Calculated properties

Q: What does DFT (PBE) give for monoclinic ZrCS in No. 12?
A: The electronic density of states near the Fermi level (within about 0.2 eV) is 0.244 states/eV per atom.

Task: estimate the DFT (PBE) result for a nanosheet of indium monosulfide (InS).
Answer: mean NN distance 2.549 Å, thickness between the outermost atoms 5.181 Å, unit-cell edge length a 3.916 Å and mean distance between the sulfur site and the 3 closest atoms 2.549 Å

Q: What does DFT (PBE) give for tetragonal potassium niobate?
A: The mean atomic volume is 13.5 A^3/atom.
In experiments on it, the volume is 12.98 Å³/atom (diffraction).

Task: estimate the TPSS result for tetragonal Sr2PbTi3O9 in No. 123 (at 4 GPa) (remark: doubtful).
Answer: reciprocal of the direction-averaged inverse hole effective mass 1.388 m0

Q: What does DFT (PBE) give for tetragonal InBP2 in No. 115?
A: The stiffness matrix element C44 is 67.46 GPa, the Poisson's ratio (Voigt–Reuss–Hill average) is 0.252, the H_V (empirical estimate) is 8.310 GPa, the speed of sound (longitudinal, polycrystalline) is 6.206 km/s, the speed of sound (shear waves, polycrystal) is 3.574 km/s and the Debye temperature Θ_D from the average sound velocity is 450.2 K.

Task: estimate the DFT (PBEsol) result for hexagonal HfMoN2 in No. 187.
Answer: electronic density of states near the Fermi level (within about 0.2 eV) 0.440 states/eV per atom and avg. Fermi velocity v_F 4.649 10⁵ m/s

Q: What does DFT (r2SCAN) give for Rh in Fd-3m (remark: doubtful)?
A: The speed of sound (longitudinal, polycrystalline) is 5.152 km/s, the speed of sound (shear waves, polycrystal) is 2.306 km/s and the Debye temperature Θ_D from the average sound velocity is 314.6 K.
In experiments on Rh (Fm-3m), the longitudinal speed of sound is 6190 m/s, the transverse speed of sound is 3.64 km/s (polycrystal) and the Debye temperature is 480 K (low-temperature value).

Task: estimate the DFT (r2SCAN) result for tetragonal ordered In0.75Ga0.25Se in No. 97 (at 0.5 GPa).
Answer: mean atomic volume 26.7 A^3/atom

Q: What does DFT-LDA give for trigonal Ce2ZrS6 in No. 164 (remark: without LO-TO splitting)?
A: The ω_max(Γ) is 300 cm-1.

Q: What does PET-OMat-S (machine-learned potential) give for monoclinic EuSrO2 in No. 10?
A: The mean atomic volume is 17.0 A^3/atom.

Q: What does SevenNet-0+D3(BJ) (machine-learned potential) give for orthorhombic tantalum pentoxide (Ta2O5) in No. 59 (remark: doubtful)?
A: The mean atomic volume is 14.0 A^3/atom.
Experiment gives Ta2O5 (Pmmm) a volume of 12.73 Å³/atom (diffraction).

Task: estimate the DFT (r2SCAN) result for rhombohedral MoCoSi4 in No. 166 (at 10 GPa).
Answer: unit-cell edge length a 3.561 Å, c 21.94 Å, D_calc 5.524 g/cm^3, mean NN distance 2.270 Å and mean distance between the molybdenum site and the 8 closest atoms 2.577 Å

Q: What does DFT (PBE) give for orthorhombic titanium orthosilicate (TiSiO4) in No. 65 ((001) biaxial strain, ε = -2%)?
A: The mean atomic volume is 9.1 A^3/atom.

Q: What does DFT (r2SCAN) give for rhombohedral magnesium germanium nitride (MgGeN2) in No. 160 ((0001) biaxial strain, ε = +0.75%)?
A: The computed band gap E_g is 0.53 eV.
In the lab, MgGeN2 (Pna21) shows a band gap of 4.28 eV (film, optical transmittance).

Q: What does DFT-LDA give for Fe3S4 in Fd-3m?
A: The electronic density of states near the Fermi level (within about 0.4 eV) is 1.015 states/eV per atom, the spin polarization near the Fermi level is -32.12 % and the largest local magnetic moment (spin contribution) is 1.201 μ_B.

Q: What does DFT (PBEsol) give for tetragonal potassium tetrachloropalladate(II) (K2PdCl4) in No. 123 ((100) biaxial strain, ε = +3.6%)?
A: The mean atomic volume is 30.2 A^3/atom.
Experiment gives unstrained K2PdCl4 (P4/mmm) a volume of 28.77 Å³/atom (diffraction).